DFT results

We ran r²SCAN+rVV10 on Br₆Cs₂TlY(311) surface (Fm3̄m, no. 225) (remark: perhaps lowered by a distortion) and found that its surface energy γ is 0.2 J m-2.
We ran r2SCAN on rock salt CaS (Fm3̄m, no. 225) and found that its K_0 is 62 GPa. In experiments on CaS (Fm-3m), the bulk modulus is 64 GPa (high-pressure equation of state).
We ran the RPA on the spins' coupling (on r²SCAN+U's orbitals) on ilmenite-type MnO₃Sn (R3̄, no. 148) and found that its E_AFM − E_FM (RPA) is -12 meV per magnetic atom.
When LiGaO2 (Pna21) is calculated with r2SCAN, the mass density is 4.19 g/cc, the energy relative to competing phases is -86 meV atom⁻¹ and the crystal binding energy relative to isolated atoms is 4.71 eV/atom. In the lab, it shows a density of 4.19 g/cm³ (orthorhombic, class 2mm).
We ran r2SCAN on C₂Ca₂Ni (C2/c, no. 15) and found that its atomic volume is 17 A^3/atom.
We ran r2SCAN on BeMgTe₂ (Pna2₁, no. 33) and found that its K_0 is 47 GPa.
We ran r²SCAN+rVV10 on InNaSe₂(101̄4) surface (R3̄m, no. 166) and found that its surface energy γ is 0.4 J m-2.
When F₆NiPb(0001) surface (R3̄, no. 148) is calculated with r²SCAN+U, the surface energy γ is 0.5 J m-2.
When rock salt NPa is calculated with PBEsol, the E_f is -1.8 eV/atom.
When BaEr2NiO5 (Immm) is calculated with r²SCAN+U, the K_0 is 152 GPa.
We ran AFQMC on cohesion (with the RPA's size correction) on ordered Mg₀.₅Hg₀.₅O (R3̄m, no. 166) and found that its E_coh (AFQMC) is 3.61 eV/atom and its relative correlation contribution to the cohesive energy is 49.5 %.
We ran HSE06 on pyrochlore Bi₂O₇Pt₂ and found that its computed VBM–CBM gap is 2.1 eV.
We ran HSE06 on La₃O₆Y (Ia3̄, no. 206) and found that its computed VBM–CBM gap is 4.5 eV.
We ran r²SCAN+rVV10 on AuInI4 (P21/m) and found that its E_f is -0.4 eV/atom.
We ran r2SCAN on Ag₂Br₂HgTe(100) surface (Cmc2₁, no. 36) and found that its surface energy γ is 0.1 J m-2.
When ordered Cd₀.₂₅Zn₀.₇₅S(100) surface (P4̄3m, no. 215) is calculated with r2SCAN, the surface energy γ is 0.7 J m-2.
When Mg₂P₃SbSi₂ (C2, no. 5) is calculated with r2SCAN, the G-modulus is 33 GPa and the Young's modulus E is 84 GPa.
We ran r²SCAN+rVV10 on H₃LiMg (R3c, no. 161) and found that its G-modulus is 36 GPa and its Young's modulus E is 84 GPa.
We ran r2SCAN on ScMnGe2 (Pbam) and found that its max. atomic moment is 3.23 μ_B, its volume magnetization μ_0M is 0.00 T, its Fermi-level spin polarization magnitude is 0.00 % and its energetic preference for ferromagnetism over the lowest-lying alternative ordering is -31.7 meV per magnetic atom.
We ran r2SCAN on H₆SrV₂ (P6/mmm, no. 191) and found that its K_0 is 53 GPa.
When the (102) surface of NdZnAsO (P4/nmm) is calculated with r²SCAN+rVV10, the surface energy γ is 0.9 J m-2.
When TiTaN (P4/nmm) (double counting: following, bands: r2scan, kelvin: 600) is calculated with r²SCAN+DMFT at 600 K, the relative DMFT spectral weight of the magnetic ions at the poorer gap edge (taken as 0 for no gap or a gap set by a wide band) is 0.00 %.
When In₂Pd (Fm3̄m, no. 225) is calculated with the relaxation of a second structure type (r²SCAN), the computed E_g^KS(rutile phase) − E_g^KS(initial phase) is 0.00 eV and the volume change on transformation to the rutile structure is 15.3 %.
We ran PBEsol on the (100) surface of Lu6Ni2Sn (Immm) (no spin) and found that its surface energy γ is 1.3 J m-2.